Computed values

Formula & Symmetry & System & Theory & Remark & Result & expt. \\
\hline
SnGeCSi5 & P222 & +1.5% uniaxial strain along [001] & HSE06 & - & density of states within about 0.2 eV of the Fermi level 0.049 states/eV per atom & - \\
Ba2CaSb2 & P-3m1 & on the lattice of Ba2SrSb2 & r2SCAN & - & shear modulus (Hill average) 6.46 GPa; Young's modulus (Hill average) 17.84 GPa; elastic constant C11 35.74 GPa; elastic constant C12 26.36 GPa; elastic constant C13 14.00 GPa & - \\
Sc3Ga & Immm & - & SevenNet-0 (machine-learned potential) & - & shear modulus (Hill average) 16.36 GPa; Young's modulus (Hill average) 45.15 GPa; energy relative to the P63/mmc structure 1.73 meV/atom; Poisson's ratio (Hill average) 0.380; longitudinal speed of sound in a polycrystal 4.633 km/s; transverse speed of sound in a polycrystal 2.042 km/s & - \\
InGa2TeSe2 & P3m1 & - & HSE06+D3 & - & calculated smallest direct gap 0.988 eV & - \\
AlPTe2Se2 & P1 & - & AFQMC & - & cohesive energy 3.127 eV/atom & - \\
Co2Ni2IrAl5 & P2/m & - & PBEsol & - & calculated band gap 0.00 eV & - \\
Ga2Mg5Bi & I4/mmm & - & HSE06 & - & density of states within about 0.2 eV of the Fermi level 0.391 states/eV per atom & - \\
HoOF (holmium oxyfluoride) & R-3m & - & PBEsol & - & lattice constant a 3.774 Å; lattice constant c 18.81 Å; density 8.584 g/cm³; mean distance to the nearest neighbour 2.295 Å & a = 3.804, c = 18.935 Å (powder X-ray diffraction); HoOF (phase not stated): density = 8.4 g/cm³ \\
Zr2CoRuSi2 & C2/m & - & r2SCAN & - & bulk modulus 190 GPa & - \\
HfTiO4 (hafnium titanate) & Cmmm & keeping the HfGeO4 lattice & PBEsol & - & calculated smallest direct gap 2.313 eV & - \\
MgCd2ZnS4 & P-42m & - & AM05 & - & energy of formation -0.88 eV per atom & - \\
SnNi3S4 & P-43m & - & PET-OMat-S (machine-learned potential) & - & shear modulus (Hill average) 17.54 GPa; Young's modulus (Hill average) 46.11 GPa; elastic constant C11 71.27 GPa; elastic constant C12 26.58 GPa; elastic constant C44 14.90 GPa; Poisson's ratio (Hill average) 0.315 & - \\
GdNbO4 & I41/a & +2.4% biaxial strain in the (001) plane, other dimensions held & HSE06 & - & largest spin moment on one atom 6.847 μB & - \\
Zr2VS4Te2 & Cm & - & PBEsol+DMFT & - & largest lasting moment of a d shell in the paramagnet 1.399 μB; largest instantaneous moment of a d shell 2.134 μB; mass enhancement of the quasiparticles 2.180 & - \\
Fe2AlSi & P4/mmm & - & HSE06 & - & volume 10.6 Å³ per atom & - \\
YSc5SiSe3S2 & Cm & - & r2SCAN+rVV10 & doubtful: it includes the strain energy of another functional's geometry & energy of formation -1.86 eV per atom & - \\